CuAu-type Ga$_{0.5}$In$_{0.5}$As, P = 1.5 GPa; DFT (r2SCAN); volume: 25.0 Å³/atom
PdCoSi$_{2}$ [P2$_{1}$]; DFT-PBE; density of states at the Fermi level: 0.446 states/eV per atom
AlH$_{3}$ [R$\bar{3}$c]; PET-OMat-S+D3(BJ) (machine-learned potential); volume: 8.0 Å³/atom; vs experiment: AlH3 (Pnnm): volume = 9.52 Å³/atom (293 K, diffraction)
ordered Cd$_{0.5}$Zn$_{0.5}$Te [P3m1]; DFT (r2SCAN); volume: 31.6 Å³/atom
tetragonal TiBaO$_{3}$; hybrid DFT (HSE06); calculated band gap: 3.31 eV; vs experiment: band gap = 3.3 eV (perovskite, approximate)
ZrSe [P6$_{3}$/mmc]; DFT (r2SCAN); lowest optical phonon at the zone centre (negative if imaginary): 161.8 cm⁻¹
ordered GaP$_{0.5}$As$_{0.5}$ [P3m1], using the In$_{2}$PAs cell parameters; DFT-PBEsol; mean distance to the nearest neighbour: 2.565 Å; mean distance from the Ga site to its 4 nearest neighbours: 2.591 Å
InBN$_{2}$ [Amm2]; rev-vdW-DF2; volume: 11.9 Å³/atom
Ge4SSeTe2 [Pm]; rev-vdW-DF2; formation energy: -0.17 eV/atom
Ta3Nb3C2B4 [P-3m1]; DFT (r2SCAN); density: 10.41 g/cm³; mean distance to the nearest neighbour: 2.273 Å; lattice constant a: 3.219 Å; lattice constant c: 15.80 Å; mean distance from the B site to its 6 nearest neighbours: 2.287 Å
ordered Ta$_{0.4}$Nb$_{0.6}$As [C2/m], P = 12 GPa; DFT (r2SCAN) (remark: doubtful: the cells may differ in a second way, such as a distortion that only some of them made, so their differences needn't come from the stated change); volume: 16.6 Å³/atom
KCr3O8 [C2/m], spins ferromagnetic; DFT-PBE; formation energy: -1.94 eV/atom
NiMn$_{2}$S$_{2}$Se [P3m1]; revPBE (remark: doubtful: it includes the strain energy of another functional's geometry); formation energy: -0.41 eV/atom
ordered Al$_{0.25}$Sc$_{0.5}$In$_{0.125}$Ga$_{0.125}$N [Cmmm]; hybrid DFT (HSE06); calculated smallest direct gap: 2.007 eV
RbLiSO [P3m1]; DFT (r2SCAN); volume: 22.8 Å³/atom
ordered Mg$_{0.5}$Zn$_{0.5}$O [P3m1]; rSCAN; calculated smallest direct gap: 2.132 eV; vs experiment: Mg0.5Zn0.5O (alloy, P63mc): band gap = 4.5 eV (film)
A15 Nb$_{3}$Si [Pm$\bar{3}$n]; WC; density of states within about 0.2 eV of the Fermi level: 1.294 states/eV per atom
Cd4S3Te [Amm2], +3% biaxial strain in the (010) plane, other dimensions held; DFT-PBE; calculated band gap: 0.22 eV
Ag$_{6}$TeSe$_{5}$ [P3m1], +1.5% [0001] uniaxial strain; DFT-PBEsol; mean transverse strain: -0.474 %
Sc$_{2}$Ge$_{2}$Se$_{5}$, 2D sheet; hybrid DFT (HSE06); ionization energy: 5.78 eV
L10 FeNi [P4/mmm], -3% uniaxial strain along [110], other dimensions held; DFT-PBEsol; mean distance to the nearest neighbour: 2.430 Å; shortest distance from Fe to its first shell of neighbours: 2.430 Å; longest distance from Fe to its first shell of neighbours: 2.483 Å
TiSi$_{3}$O$_{8}$ [R3m]; DFT-PBEsol; volume: 18.8 Å³/atom
Li2AgIn [F-43m]; DFT-PBE; formation energy: -0.30 eV/atom
SnZr$_{2}$Hf$_{2}$S$_{10}$ [P$\bar{3}$m1], +1.5% equibiaxial strain in (0001); PBE+D3(BJ); hole mass (harmonic mean over directions): 0.661 m_e; energy relative to the unstrained cell: 4.553 meV/atom; mean in-plane stress, positive in tension: 2.331 GPa